monoclinic Al$_{4}$S$_{4}$TeSe (space group #8) | HSE06+D3(BJ) | bulk modulus K 40 GPa
LuSc4 (space group I4/mmm) | LDA (VWN) | mean density of states in a window of roughly ±0.4 eV centred on E$_{F}$ 1.718 states/eV per atom
tetragonal ZrPdIn$_{2}$ (space group #123) | PET-MAD-S 1.6 (machine-learned potential) | bulk modulus K 104 GPa
trigonal TaVN$_{2}$ (space group #157) | PBEsol | theoretical density 10.60 g/cm³ | average nearest-neighbor distance 2.002 angstrom | unit-cell parameter a 5.044 angstrom | lattice constant c 5.544 angstrom | average first-shell bond length around the V site 2.025 angstrom
cubic Zn$_{4}$Si (space group #229) | HSE06 (remark: without LO-TO splitting) | highest-frequency Γ mode without LO–TO splitting 351 cm⁻¹
trigonal Se (space group P3121), +2% uniaxial strain along [0001] | HSE06+D3(BJ) | V/N 25.0 Å^3/atom [lab value: unstrained Se (P3121): volume = 26.10 Å³/atom (diffraction)]
orthorhombic TaNbAs$_{2}$O$_{10}$ (space group #38) | PBEsol (remark: doubtful) | effective mass of electrons 0.91 m0
orthorhombic Sn$_{3}$Pb$_{2}$S$_{2}$Se$_{3}$ (space group #44) | HSE06 | computed E$_{g}$ 0.17 eV
Ga2AsSb (space group Cm), +3% uniaxial strain along [100] | r²SCAN | V/N 26.2 Å^3/atom
monoclinic GaAlB$_{2}$P$_{4}$ (space group #6) | HSE06 | lowest ω$_{opt}$(Γ) (< 0 if imaginary) 93.42 cm⁻¹
YRhGe3 (space group I4mm) | PET-MAD-S 1.6 (machine-learned potential) | lowest ω$_{opt}$(Γ) (< 0 if imaginary) 84.92 cm⁻¹
orthorhombic Li$_{2}$SnO$_{3}$ (lithium stannate) (space group #65), +1.2% axial strain in the [100] direction | HSE06 (remark: without LO-TO splitting) | highest-frequency Γ mode without LO–TO splitting 643 cm⁻¹
cubic HfIr$_{3}$ (space group #221) | RPA@PBEsol (remark: doubtful: it includes the strain energy of another functional's geometry) | ΔH$_{f}$ -0.82 eV per atom
rhombohedral MgCN$_{2}$ (magnesium cyanamide) (space group #166), -2.4% [11-20] uniaxial strain, lateral dimensions fixed | PBEsol | computed smallest direct gap 4.535 eV
tetragonal CaMgSe$_{2}$ (space group #123), (100) plane strained biaxially by -1.5%, remaining dimensions unchanged | HSE06 | computed smallest direct gap 2.322 eV
HfZr2VN4 (space group I4/mmm) | HSE06 (remark: not the ground state; doubtful: it includes the strain energy of another functional's geometry) | ΔH$_{f}$ -1.73 eV per atom
tetragonal Zr$_{2}$TiZn (space group #131) | PBEsol | bulk modulus K 108 GPa
tetragonal Pb$_{3}$ZnS$_{4}$ (space group #123) | optB88-vdW | directional harmonic mean hole mass ⟨1/m$_{h}$*⟩⁻¹ 0.158 m0
Co2NiSi3 (space group C2/m) | BEEF-vdW | mean density of states in a window of roughly ±0.2 eV centred on E$_{F}$ 0.610 states/eV per atom
orthorhombic LiSb$_{3}$O$_{4}$F$_{2}$ (space group #38) | r²SCAN | lowest ω$_{opt}$(Γ) (< 0 if imaginary) -109.8 cm⁻¹ | orientationally averaged electronic relative permittivity ε$_{r}$,∞ 3.863 | long-wavelength index of refraction (isotropic average) 1.966
hexagonal Ba$_{2}$CaCl$_{6}$ (space group #189), in the Ba$_{2}$SrCl$_{6}$ lattice | PBEsol | computed smallest direct gap 4.147 eV
hexagonal ScPt$_{2}$Zn$_{3}$ (space group #191) | LDA | ΔH$_{f}$ -0.68 eV per atom
monoclinic Zr$_{3}$TiN$_{4}$O$_{2}$ (space group #8) | optB88-vdW (remark: doubtful: it includes the strain energy of another functional's geometry) | alloy formation enthalpy from the C2/m parent compounds Ti$_{2}$N$_{2}$O and Zr$_{2}$N$_{2}$O -7.340 meV per atom
CaAg4P2 (space group Cmmm), at 10 GPa | TPSS | computed E$_{g}$ 0.00 eV
cubic Ag$_{3}$TeO$_{4}$F (space group #215) | HISS (remark: without LO-TO splitting) | highest-frequency Γ mode without LO–TO splitting 839 cm⁻¹
orthorhombic SiH$_{3}$Br (bromosilane) (space group #36), P = 4 GPa | LDA (remark: doubtful: it relaxed to a cell whose proportions differ from the given one's by over 8%) | V/N 12.4 Å^3/atom
tetragonal SrZrO$_{2}$Te (space group #99) | SevenNet-l3i5 (machine-learned potential) | bulk modulus K 72 GPa
trigonal Ti$_{6}$Al$_{2}$N (space group #164) | LDA | mean density of states in a window of roughly ±0.2 eV centred on E$_{F}$ 1.116 states/eV per atom
tetragonal Cs$_{4}$RbCuO$_{2}$Te (space group #123), applied [110]–[001] shear of +3.38% | GW (G₀W₀@r2SCAN) | computed smallest direct gap 1.724 eV
orthorhombic Lu$_{3}$NbO$_{7}$ (space group #63) | optB86b-vdW | computed E$_{g}$ 2.73 eV [lab value: Lu3NbO7 (alloy, Fm-3m): band gap = 3.8 eV (absorption edge in optical transmission)]
NbW2Mo9 (space group Immm) | r²SCAN | computed E$_{g}$ 0.00 eV
cubic FeGaSn (space group #216) | HSEsol (remark: not the ground state; doubtful) | bulk modulus K 124 GPa